Calculated properties

According to r2SCAN-L, Hf2S (dihafnium sulfide) in P6_3/mmc has an atomic volume of 19.3 A^3/atom. According to PBEsol, MgZn2O3 in P3m1 has a CBM effective mass of 0.20 mₑ. At the PBEsol level, Ir2SnPb3 in Pn-3m (remark: doubtful: the k-mesh, or the interpolation on it, may be too coarse; without LO-TO splitting) shows an ω_max(Γ) of 141 1/cm. At the PET-MAD-S 1.6 (machine-learned potential) level, MgZr2Ti in P4/mmm shows a bulk modulus B of 68 GPa. At the PBEsol level, TaAu in P4/nmm shows a lowest zone-centre optic mode frequency (negative when imaginary) of 51.02 1/cm. At the r2SCAN level, SiGe in P3m1 (pressure: 6 GPa) shows an atomic volume of 20.0 A^3/atom. At the r2SCAN level, Hf2N2S in Immm (remark: without LO-TO splitting) shows an ω_max(Γ) of 688 1/cm. According to HSE06, BaCu3Si in R3m has a lowest zone-centre optic mode frequency (negative when imaginary) of 35.74 1/cm. According to MS2, Pb3CdS2Se2 in R3m has an orientationally averaged effective hole mass (harmonic average) of 0.305 mₑ. At the HISS level, Pb2TiNbO6 in P4/mmm shows a lowest zone-centre optic mode frequency (negative when imaginary) of -51.19 1/cm. According to TPSSh, Sr3CaSe8 in P2 (+1.6% uniaxial strain parallel to [001]) has a calculated bandgap energy of 1.35 eV. According to HISS, Sn3NO4F3 in R3 (pressure: 10 GPa) has an atomic volume of 13.4 A^3/atom. According to HSE06, Sc3SiTe2 in Immm (remark: without LO-TO splitting) has an ω_max(Γ) of 346 1/cm. At the PBEsol level, Rb2K2Au4SeS3 in Imm2 shows a CBM effective mass of 0.40 mₑ. At the r2SCAN level, MgHg4SeTe4 in Imm2 shows an E_f of -0.37 eV per atom. According to optB88-vdW, NbCo2Pt in Fm-3m has an E_f of -0.19 eV per atom. At the PBEsol+DMFT level, ScRuNiSn in F-43m shows a maximum long-time d-shell magnetic moment in the paramagnetic phase of 0.155 Bohr magnetons, a largest unscreened (instantaneous) d-shell local moment of 1.428 Bohr magnetons and a quasi-particle mass in units of the bare band mass of 1.264. At the HSE06 level, LiTiPdTl in F-43m (using the LiTiPdAl cell parameters) shows a calculated lowest direct band-gap energy E_dir of 1.598 eV. According to r2SCAN, MgSe in R3m (-1.6% uniaxial strain along [1-100]) has a length of lattice vector a of 4.167 angstrom, a c of 30.81 angstrom, a density of 3.292 g/cm³, an average nearest-neighbor distance of 2.561 angstrom, a minimum first-shell distance around Se of 2.560 angstrom and a d_max from Se to its first coordination shell of 2.576 angstrom. Experimentally, unstrained MgSe (rock salt, Fm-3m) has a density of 4.21 g/cm³. At the HSE06 level, NaCl-type gallium monotelluride shows a density of states N(E) averaged over approximately EF ± 0.4 eV of 0.388 states/eV per atom. According to HSE06, EuAg5 in F-43m has an atomic volume of 21.3 A^3/atom. Experiment gives EuAg5 (P6/mmm) a volume of 21.17 Å³/atom (diffraction). At the PBEsol+DMFT level, MoWCo6 in Cmmm shows a maximum long-time d-shell magnetic moment in the paramagnetic phase of 0.474 Bohr magnetons, a largest unscreened (instantaneous) d-shell local moment of 1.756 Bohr magnetons and a quasi-particle mass in units of the bare band mass of 1.605. According to r2SCAN, V2Se3 in R-3c (remark: not the ground state; doubtful) has an atomic volume of 18.5 A^3/atom. At the SCAN+rVV10 level, rhombohedral bismuth iron oxide in R3c shows a total magnetic moment per atom of 0.00 Bohr magnetons per atom. When BiFeO3 (perovskite) is measured, the saturation moment per atom is 0.01 μB (in a saturating field, 5 K, weak ferromagnetism of canted antiferromagnet, epitaxial film, SQUID magnetometry). According to PBEsol, Ga3AlAs2Sb2 in P3m1 (-3% biaxial strain in the (11-20) plane, other dimensions held) has an average nearest-neighbor distance of 2.467 angstrom, a minimum first-shell distance around Sb of 2.539 angstrom and a d_max from Sb to its first coordination shell of 2.591 angstrom. At the r2SCAN-L level, ScIrCo4 in F-43m shows a density of states N(E) averaged over approximately EF ± 0.2 eV of 0.946 states/eV per atom, a spin polarisation of the electronic states near the Fermi level of -67.33 % and a maximum site-projected spin moment of 1.688 Bohr magnetons. According to HSE06, Ca2AuNi2 in Immm (on the lattice of Ca2RhNi2) has a calculated bandgap energy of 0.00 eV. According to rev-vdW-DF2, NaTl4Br3I2 in C2/m has an E_f of -1.10 eV per atom. According to HSE12s, AlSc4Zr in P4/mmm has a density of states N(E) averaged over approximately EF ± 0.2 eV of 0.974 states/eV per atom. According to PET-OMat-S (machine-learned potential), Pb2Sn2SSe3 in Pmm2 (-1.5% uniaxial strain along [010]) (remark: without LO-TO splitting) has an ω_max(Γ) of 179 1/cm. According to r2SCAN+rVV10, In3P2Sb in I-4m2 has an E_f of -0.25 eV per atom. According to r2SCAN+rVV10, BiAlS3 in P2_1/m (remark: doubtful: it includes the strain energy of another functional's geometry) has an E_f of -0.86 eV per atom.